DFT results

Crystal & Symmetry & System & Functional & Result & measured \\
\hline
TiBiFe2O6 & R3, No. 146 & biaxially strained by -1% in the (0001) plane & DFT (PBEsol) & a-axis length 5.217 angstrom; unit-cell edge length c 14.24 angstrom; crystal density 6.894 g/cm³; mean NN distance 1.977 angstrom; shortest center-to-vertex distance in the Bi coordination polyhedron 2.267 angstrom; maximum first-shell Bi–neighbour separation r$_{max}$ 2.457 angstrom & - \\
InGa5N4As2 & Cm & -3% uniaxial strain along [010] & DFT (PBEsol) & a-axis length 13.10 angstrom; lattice parameter b 3.392 angstrom; unit-cell edge length c 8.426 angstrom; crystal density 6.161 g/cm³; mean NN distance 2.049 angstrom; shortest center-to-vertex distance in the Ga coordination polyhedron 1.926 angstrom & - \\
diopside (calcium magnesium metasilicate) & - & -1% biaxial strain in the (001) plane & DFT-LDA & a-axis length 9.578 angstrom; lattice parameter b 8.682 angstrom; unit-cell edge length c 5.226 angstrom; crystal density 3.432 g/cm³; mean NN distance 1.720 angstrom; shortest center-to-vertex distance in the Ca coordination polyhedron 2.302 angstrom & CaMgSi2O6 (C2/c): a = 9.752, b = 8.926, c = 5.248 Å (powder XRD, on the paper's own axes); unstrained CaMgSi2O6 (diopside, C2/c): density 3.29 g/cm³ (typical natural mineral) \\
CaCu5-type LaCo$_{5}$ & P6/mmm, no. 191 & +1.2% biaxial strain in the (11-20) plane & DFT (PBEsol) & a-axis length 4.952 angstrom; unit-cell edge length c 3.972 angstrom; crystal density 8.659 g/cm³; mean NN distance 2.492 angstrom; shortest center-to-vertex distance in the Co coordination polyhedron 2.416 angstrom; maximum first-shell Co–neighbour separation r$_{max}$ 2.494 angstrom & unstrained LaCo5 (CaCu5 type, P6/mmm): density 7.983 g/cm³ (X-ray density); unstrained LaCo5 (P6/mmm): a = 5.12, c = 3.98 Å \\
Mn6Cu5Zn2 & I-42m & - & DFT (PBE) & a-axis length 8.741 angstrom; unit-cell edge length c 8.880 angstrom & - \\
InVP2Br2 & P-6m2, No. 187 & biaxially strained by -0.5% in the (0001) plane & PBE+D3(BJ) & a-axis length 3.648 angstrom; unit-cell edge length c 11.77 angstrom; crystal density 4.744 g/cm³; mean NN distance 2.600 angstrom; shortest center-to-vertex distance in the In coordination polyhedron 2.912 angstrom; maximum first-shell In–neighbour separation r$_{max}$ 2.912 angstrom & - \\
BiNbSe4 & - & sheet, +0.75% uniaxial strain in its plane, at right angles to a shortest lattice vector & DFT-LDA & a-axis length 3.669 angstrom; lattice parameter b 6.907 angstrom; mean NN distance 2.612 angstrom; thickness between the outermost atoms 3.187 angstrom; shortest center-to-vertex distance in the Bi coordination polyhedron 2.838 angstrom; maximum first-shell Bi–neighbour separation r$_{max}$ 2.847 angstrom & - \\
CrWSb$_{2}$ (chromium tungsten antimonide) & P$\bar{3}$m1, no. 164 & - & DFT (PBE) & a-axis length 4.034 angstrom; unit-cell edge length c 5.950 angstrom; crystal density 9.491 g/cm³; mean NN distance 2.753 angstrom & - \\
Zr$_{4}$CN$_{2}$ & I4/mmm, no. 139 & - & DFT (PBEsol) & a-axis length 4.572 angstrom; unit-cell edge length c 9.291 angstrom; crystal density 6.926 g/cm³; mean NN distance 2.254 angstrom; shortest center-to-vertex distance in the Zr coordination polyhedron 2.210 angstrom; maximum first-shell Zr–neighbour separation r$_{max}$ 2.323 angstrom & - \\
CuInI$_{4}$ (copper indium iodide) & P$\bar{3}$m1, no. 164 & -2.4% biaxial strain in the (0001) plane & PBE+D3(BJ) & a-axis length 3.992 angstrom; unit-cell edge length c 26.74 angstrom; crystal density 6.175 g/cm³; mean NN distance 2.913 angstrom; shortest center-to-vertex distance in the Cu coordination polyhedron 2.778 angstrom; maximum first-shell Cu–neighbour separation r$_{max}$ 2.781 angstrom & - \\
Rb$_{2}$KFeF$_{6}$ (rubidium potassium iron fluoride) & Fm$\bar{3}$m, no. 225 & - & DFT (PBEsol) & a-axis length 8.858 angstrom; crystal density 3.630 g/cm³; mean NN distance 2.236 angstrom & a = 8.869 Å (single crystal, 293 K, single-crystal X-ray diffraction) \\
Ta2O5 & Pmm2 & +2% biaxial strain in the (001) plane & DFT (PBE) & a-axis length 3.943 angstrom; lattice parameter b 7.565 angstrom; unit-cell edge length c 6.163 angstrom; crystal density 7.982 g/cm³; mean NN distance 1.964 angstrom; shortest center-to-vertex distance in the O coordination polyhedron 1.929 angstrom & unstrained Ta2O5 (α, tetragonal): density 8.37 g/cm³ \\